Simulation summary

Compound, Symmetry, System, Functional, Remark, Result, expt.
Nb2CoFeS2, Pm, -, PBE, -, net moment 0.5 μB per atom, -
HfW2TiO8, Cmm2, +0.75% biaxial strain in the (001) plane, revPBE, -, volume 12 Å³ per atom, -
PbZnS2, I4/mcm, -, r²SCAN, -, energy of formation -0.7 eV per atom, -
YBaCuFeO₅, P4mm, -, PBEsol, -, energy of formation -2.2 eV per atom, -
ordered VWS₀.₅Se₃.₅, P3m1, -, PBE+D3(BJ), -, energy of formation -0.7 eV per atom, -
MoIr₉, P6̄m2, -, rev-vdW-DF2, -, calculated band gap 0.0 eV, -
TiMoSe4, -, sheet, PBEsol, -, energy of formation -0.8 eV per atom, -
rutile ruthenium(IV) oxide, -, -, PW91, -, volume 11 Å³ per atom, volume = 10.45 Å³/atom (diffraction)
ScY2AlO6, R3, -, PBE, -, density 4.648 g/cm³; mean distance to the nearest neighbour 2.032 Å; lattice constant a 5.427 Å; lattice constant c 14.53 Å; mean distance from the Y site to its 6 nearest neighbours 2.295 Å, -
IrCo, R-3m, +1% biaxial strain in the (0001) plane, PBEsol, -, lattice constant a 2.661 Å; lattice constant c 12.36 Å; density 16.51 g/cm³; mean distance to the nearest neighbour 2.569 Å; shortest distance from Ir to its first shell of neighbours 2.569 Å; longest distance from Ir to its first shell of neighbours 2.661 Å, -
PbZrO₃ (PZO), P4mm, (001) plane strained biaxially by -0.75%, HSE06@PBE, -, calculated smallest direct gap 3.761 eV, -
HfGe₃Se₆S₂, -, ultrathin sheet, PBE, -, density of states within about 0.2 eV of the Fermi level 0.259 states/eV per atom, -
L12 PtNi3, Pm-3m, at 4 GPa, MEAM (force field), -, volume 12 Å³ per atom, -
Ga₂AlP₂As, Imm2, -, PET-OMat-S (machine-learned potential), without LO-TO splitting, top optical phonon 417 cm⁻¹, -
rock-salt SrS, Fm-3m, at 4.5 GPa, GW (G0W0 from PBE), -, calculated smallest direct gap 4.406 eV, "SrS (NaCl structure, Fm-3m) at ambient pressure: smallest direct gap = 4.83 eV (2 K, at X)"
Mg6SnO7, R-3m, -, PBEsol, -, volume 10 Å³ per atom, -
Mn₂ZrPbO₆, R3, -, PBEsol, -, net moment 0.2 μB per atom, -
SrZrO3, I4/mcm, on the lattice of SrTiO3, HSE06, -, calculated band gap 5.7 eV, -
ordered Sn₁.₅Ge₁.₅N₄, Pm, (100) plane strained biaxially by +1.5%, SevenNet-l3i5+D3(BJ) (machine-learned potential), -, volume 15 Å³ per atom, -
rock-salt tin(II) telluride, -, (110) plane strained biaxially by +2%, PBEsol, -, volume 32 Å³ per atom, unstrained SnTe (Fm-3m): volume = 31.11 Å³/atom (diffraction)
TiNbTa₂Si₈, C222, (010) plane strained biaxially by -2.4%, PBE, -, longest distance from Ti to its first shell of neighbours 3.226 Å; strain normal to the (010) plane 1.480 %, -
MgZr, R3̄m, -, LDA, -, volume 21 Å³ per atom, -
Mg₂HgS₂Se, P3m1, -, TPSS, -, hole mass (harmonic mean over directions) 0.296 m_e, -
Co4NiSn10, I4/mmm, -, PBE, doubtful: it includes the strain energy of another functional's geometry, energy of formation -0.1 eV per atom, -
ordered Sn₀.₁Si₀.₄Ge₀.₅, I4̄, "ε_[001] = -0.8%, uniaxial", HSE06@PBE, -, calculated smallest direct gap 1.851 eV, -
orthorhombic indium monosulfide, -, Pnnm starting model, GW (G0W0 from PBE), -, calculated band gap 1.5 eV, band gap = 1.9 eV (orthorhombic)
NaCl-type cadmium selenide, -, -, PBEsol, -, lattice constant a 5.629 Å; density 7.127 g/cm³; mean distance to the nearest neighbour 2.815 Å, "CdSe (hexagonal, P63mc): density = 5.655 g/cm³ (single crystal, 298 K)"
AlTaO4, C2/m, -, HSE06@PBE, -, calculated band gap 6.0 eV, -
Rb₂AgTaS₄, Fddd, at the lattice parameters of Cs₂AgTaS₄, r²SCAN, doubtful, mean electron mass 1.50 electron masses, -
Al2SiGeO7, Cm, -, AM05, doubtful: it includes the strain energy of another functional's geometry, energy of formation -2.5 eV per atom, -
Bi3SbTe6, Pm, +1.5% biaxial strain in the (001) plane, PBE+D3(BJ), -, lattice constant a 7.664 Å; lattice constant b 4.420 Å; lattice constant c 10.24 Å; density 7.484 g/cm³; mean distance to the nearest neighbour 3.079 Å; shortest distance from Sb to its first shell of neighbours 2.993 Å, -
CuAu-ordered GaSb₀.₅As₀.₅, P4̄m2, -, SevenNet-0 (machine-learned potential), -, energy of formation -0.2 eV per atom, -